r2SCAN meta-GGA gives KBiSi2O4 [P-3m1] a density of 3.82 g/cm³, an energy above competing phases of 69 meV/atom, a cohesive energy of 5.31 eV/atom and a states at Fermi level of 0.11 per eV per atom.
r2SCAN meta-GGA predicts that Hf2TiO6 [P21/c] has a volume of 11.1 Å³ per atom.
RPBE predicts that the Fe13Cu2Si4(010) surface [No. 63] (remark: on (010), next to Cu and Fe) has an energy of H2's fragments side by side in RPBE of 0.10 eV.
r2SCAN meta-GGA predicts that the Tb(SH)3(21-30) surface [No. 176] has a surface energy of 0.16 J/m².
r²SCAN+rVV10 gives Ag2BeO4 [P4/nmm] a density of 5.83 g/cm³, an energy above competing phases of 103 meV/atom and a cohesive energy of 3.97 eV/atom.
r²SCAN+U predicts that MgAl2O4 [Imma] has a volume of 9.3 Å³ per atom. Experiment gives MgAl2O4 (Fd-3m) a volume of 9.87 Å³/atom (diffraction).
HSE06 hybrid DFT predicts that HfSeS [P3m1] has a calculated least direct gap of 2.48 eV and a calculated band gap with spin-orbit coupling of 1.37 eV.
HSE06+D3 predicts that Cs4Zn3As2S2 [No. 49] has a formation energy of -0.84 eV per atom.
r²SCAN+U predicts that Y11CrW12O48 [P2/m] has a bulk modulus of 195 GPa.
HSE06 with spin-orbit coupling where it matters, at 300 K predicts that Ag2Al6AsP3S4 [P2/m] has a density-of-states mass of the holes in HSE06 of 1.00 mₑ.
r2SCAN meta-GGA predicts that the (110) surface of MgPd2Ga [Fm-3m] has a work function of 4.38 eV.
r2SCAN meta-GGA predicts that NiRh2Bi6 [No. 8] has a formation energy of -0.10 eV per atom.
r2SCAN meta-GGA gives Ca2MgRh2 [No. 71] a calculated band gap of 0.00 eV.
r²SCAN+rVV10 predicts that CaMg2N2 [P-3m1] has a bulk modulus of 113 GPa.
r²SCAN+D4 gives Lu3C [No. 164] (remark: the magnetic order is undecided) a largest atomic moment of 0.35 μB, a magnetisation of 0.08 T, a size of the spin polarisation at Fermi level of 1 % and a lead of parallel spins over the best other order of 0.0 meV per magnetic atom.
r2SCAN meta-GGA predicts that Mn4Si7 [P-4c2] has a volume of 11.7 Å³ per atom. Measurements on Mn4Si7 (P-4c2) find a volume of 12.16 Å³/atom (diffraction).
HSE06 hybrid DFT predicts that Ca3Al2Si3O12 [No. 230] has a net magnetic moment of 0.00 μB per atom.
r²SCAN+rVV10 gives Cs2ZnO2 [Ibam] (remark: no self-trapped carrier was found) an electron self-trapping energy of 0.00 eV.
r2SCAN meta-GGA gives YMoN2 [No. 62] a bulk modulus of 225 GPa.
r2SCAN meta-GGA predicts that K4Tl2PbHg8CdS16 [No. 22] has a density of 5.51 g/cm³, an energy above competing phases of 31 meV/atom and a cohesive energy of 2.48 eV/atom.
r2SCAN meta-GGA gives Ni3Pt13Cu2 [No. 162] a bulk modulus of 241 GPa.
r2SCAN meta-GGA predicts that a (0001)-oriented surface of CsBO2 (caesium metaborate) [No. 167] has a surface energy of 0.22 J/m².
r2SCAN meta-GGA predicts that Y23AgAl8O48 [No. 6] has a density of 4.97 g/cm³, an energy above competing phases of 35 meV/atom and a cohesive energy of 6.89 eV/atom.
r2SCAN meta-GGA gives Sr4NiPd3B4N4 [No. 49] a calculated band gap of 0.00 eV.